Calculated properties

SrIrZn2 in R3m, -1.5% (0001) biaxial strain by SevenNet-l3i5 (machine-learned potential) → lowest q = 0 optical phonon frequency ν_opt (minus sign if imaginary) 64.35 1/cm
MoPt2-type WPt2, 8 GPa by DFT-r2SCAN → lowest q = 0 optical phonon frequency ν_opt (minus sign if imaginary) 115.9 1/cm
ScCuCoGa in F-43m by DFT-r2SCAN (remark: doubtful: a missing or small moment may come from starting with too little spin, or none) → lowest q = 0 optical phonon frequency ν_opt (minus sign if imaginary) 126.0 1/cm, electron-phonon coupling parameter 0.567, mean free path of electrons at room temperature 3.154 nm
Ag2ZnSnS4 in Pc, +1.5% (001) biaxial strain by DFT-PBEsol → lowest q = 0 optical phonon frequency ν_opt (minus sign if imaginary) 37.69 1/cm
α-quartz GeO2 in P3_121, uniaxial strain ε = +0.8% along [1-100] by DFT-PBEsol → lowest q = 0 optical phonon frequency ν_opt (minus sign if imaginary) 112.5 1/cm, average high-frequency dielectric constant 3.200, direction-averaged n(0) 1.789; vs experimental value: unstrained GeO2 (P42/mnm): electronic permittivity = 4.1 (in the basal plane); unstrained GeO2 (quartz, P3121): refractive index = 1.735
CaNiSi in P4/nmm by DFT-r2SCAN → lowest q = 0 optical phonon frequency ν_opt (minus sign if imaginary) 107.8 1/cm
In2ZrBr6 in P-3m1 by rVV10 → lowest q = 0 optical phonon frequency ν_opt (minus sign if imaginary) -34.31 1/cm
ZrWS3Se in P3m1 by r2SCAN+rVV10 → lowest q = 0 optical phonon frequency ν_opt (minus sign if imaginary) 31.21 1/cm